First-principles data

BEEF-vdW gives Cu2CdSiO4 [#12] an atomic volume of 12.3 A^3/atom.
HSE predicts that Pb7SnS8 [#225] has a theoretical lowest direct bandgap of 0.395 eV and a harmonic mean of the directional hole effective masses of 0.098 m_e.
PET-OMAD-S+D3(BJ) (machine-learned potential) predicts that Al3AsSb2 [#119] has a bulk elastic modulus of 60 GPa.
SevenNet-l3i5 (machine-learned potential) predicts that Mg2RuGa3 [#166] (remark: without LO-TO splitting) has a top zone-centre optical mode of 312 cm-1.
r²SCAN predicts that ordered Hf0.5Zr0.5B2 [#47] has a cell parameter a of 3.150 Å, a b-axis lattice constant of 3.515 Å, a c of 5.459 Å, a ρ of 8.599 g/cm³ and an average nearest-neighbor distance of 2.050 Å.
HSEsol predicts that TiCrSi3C5 [#156] has an arithmetic mean of the Voigt and Reuss shear moduli of 100.6 GPa, a modulus of elasticity (Hill average) of 260.6 GPa, an elastic tensor component C11 of 410.7 GPa, an elastic tensor component C12 of 127.4 GPa, an elastic tensor component C13 of 107.2 GPa and an elastic tensor component C33 of 406.2 GPa.
Measurements on unstrained AgAlO2 (3-layer polytype, R-3m) find a band gap of 3.2 eV (powder, diffuse reflectance). DD-RSH-CAM predicts that delafossite silver aluminate [#166] ((0001) plane strained biaxially by -1%) has a theoretical VBM–CBM gap of 3.37 eV.
r²SCAN predicts that Cd3AsBr2Cl [Pm] has an atomic volume of 34.4 A^3/atom.
GGA-PBEsol gives LiAgIn2Te4 [#82] (remark: doubtful) an average high-frequency dielectric constant of 9.335 and a polarization-averaged long-wavelength refractive index of 3.055.
HSE predicts that Zr2MgIn [#47] has a lowest zone-center optical phonon frequency (negative if imaginary) of 118.0 cm-1.
SevenNet-l3i5 (machine-learned potential) gives Ti2VMoC4 [#160] an elastic tensor component C44 of 44.69 GPa, a polycrystalline Poisson's ratio ν (Hill average) of 0.357, a polycrystalline longitudinal elastic wave velocity v_l of 7.988 km s⁻¹, a polycrystalline transverse sound velocity of 3.767 km s⁻¹ and a θ_D from the mean sound velocity of 586.8 K.
r²SCAN predicts that WRu2Si [P4/mmm] has a basal-plane ρλ of 6.820 10⁻¹⁶ Ω m² and a c-axis resistivity scaling figure of merit (ρ_0λ) of 19.20 10⁻¹⁶ Ω m².
r²SCAN gives InAl2P2Sb [#44] a polycrystalline longitudinal elastic wave velocity v_l of 5.555 km s⁻¹, a polycrystalline transverse sound velocity of 3.132 km s⁻¹ and a θ_D from the mean sound velocity of 356.3 K.
GGA-PBEsol predicts that ordered BiOCl0.5Br0.5 [#99] (remark: without LO-TO splitting) has a top zone-centre optical mode of 465 cm-1.
GGA-PBEsol predicts that YScIn2N4 [C2/m] (+2.4% biaxial strain in the (001) plane) has an atomic volume of 13.0 A^3/atom.
DFT-LDA predicts that Mg2CdZn3Se6 [#156] has a heat of formation of -0.69 eV/atom.
r²SCAN+SOC gives CsAg2Cl2I [#11] a heat of formation of -1.12 eV/atom.
GGA-PBEsol gives Cd2HfSnO6 [#146] ((0001) plane strained biaxially by -1.5%) an E_strained − E_unstrained of 5.715 meV/atom and a ⟨σ_∥⟩ (tension positive) of -4.904 GPa.
PET-OMat-S (machine-learned potential) predicts that BaCuGa3 [#107] has an elastic tensor component C44 of 36.20 GPa, a polycrystalline Poisson's ratio ν (Hill average) of 0.268, a polycrystalline longitudinal elastic wave velocity v_l of 3.741 km s⁻¹, a polycrystalline transverse sound velocity of 2.107 km s⁻¹ and a θ_D from the mean sound velocity of 249.1 K.
r²SCAN gives Ca3Ta2O8 [R-3m] a ρ of 5.391 g/cm³, an average nearest-neighbor distance of 1.946 Å, a cell parameter a of 5.899 Å, a c of 18.71 Å and a Ca-site bond distance averaged over the first neighbor shell of 2.363 Å.
r²SCAN predicts that TiW2Sn [#40] has a theoretical VBM–CBM gap of 0.00 eV.
r²SCAN gives ordered Sc0.4In0.2Al0.4N [#12] a mean nearest-neighbour (NN) distance of aluminum for a coordination number of 6 of 2.119 Å.
In the lab, PdSn2 (tetragonal, I41/acd) shows a Debye temperature of 172.2 K (calorimetric, low-temperature heat capacity). GGA-PBEsol predicts that PdSn2 [Fm-3m] has a θ_D from the mean sound velocity of 194.7 K.
GGA-PBEsol predicts that In2Ga5As7 [R3m] has a bulk elastic modulus of 64 GPa.
HSE gives Au3AgCu2 [#123] an atomic volume of 15.7 A^3/atom.
Experiment gives AlN (wurtzite, P63mc) a bulk modulus of 220 GPa. r²SCAN gives zinc-blende aluminum nitride a bulk elastic modulus of 213 GPa.
HISS predicts that YZrIr2Al [#22] has an atomic volume of 19.7 A^3/atom.
r²SCAN gives InGaAlBP4 [#82] a total (electronic + ionic) dielectric constant of 11.4.
r²SCAN+SOC gives Ir2AgAuSn8 [I4/mmm] an average DOS within approximately ±0.4 eV of the Fermi level of 0.392 states/eV per atom.
GGA-PBEsol gives Na6OTe2 [#225] a heat of formation of -0.96 eV/atom.
In the lab, unstrained PtO2 (α, P-3m1) shows a highest zone-centre phonon of 560 cm⁻¹ (Eg, highest of Raman-active modes only, Raman scattering). r²SCAN predicts that β-platinum dioxide (-3% axial strain in the [001] direction) (remark: without LO-TO splitting) has a top zone-centre optical mode of 711 cm-1.
HSE gives Li3Zn [P4/mmm] (remark: doubtful: it relaxed to a cell whose proportions differ from the given one's by over 8%) an atomic volume of 17.5 A^3/atom.